Calculated properties

## LiCu<sub>3</sub>HfTe<sub>4</sub> (space group P-43m, #215)
DFT (r2SCAN) results
volume: 26 Å³/atom

## BaLaLuRuSiO<sub>3</sub> (space group P4/nmm, #129)
DFT (r2SCAN) results
volume: 17 Å³/atom

## Sr<sub>3</sub>Ag<sub>2</sub>As<sub>3</sub> (space group Cmcm, #63)
DFT (r2SCAN) results
volume: 27 Å³/atom

## Cs<sub>3</sub>Rb<sub>2</sub>AgP<sub>2</sub> (space group P6<sub>3</sub>/mmc, #194)
r²SCAN+rVV10 results
volume: 38 Å³/atom

## TiGeO<sub>3</sub> (space group R-3, #148)
r²SCAN+U+rVV10 results
volume: 14 Å³/atom

## Li2HgAl2S5 (space group C2)
DFT (r2SCAN) results
volume: 21 Å³/atom

## Hf3CoPt2Sn3 (space group Imm2)
DFT (r2SCAN) results
volume: 21 Å³/atom

## RbGa<sub>3</sub> (space group I-4m2, #119)
r²SCAN+rVV10 results
volume: 24 Å³/atom

## ZrW2O8 (space group P-1)
r²SCAN+rVV10 results
volume: 13 Å³/atom
experiment: ZrW2O8 (P213): volume 17.44 Å³/atom (diffraction)

## MnScN (space group P4/mmm, #123)
DFT (r2SCAN) results
volume: 12 Å³/atom

## MgAu<sub>2</sub>InSn<sub>2</sub> (space group P-4m2, #115)
DFT (r2SCAN) results
volume: 23 Å³/atom

## MgSc<sub>2</sub>O<sub>4</sub> (space group R3m, #160)
hybrid DFT (HSE06) results
volume: 12 Å³/atom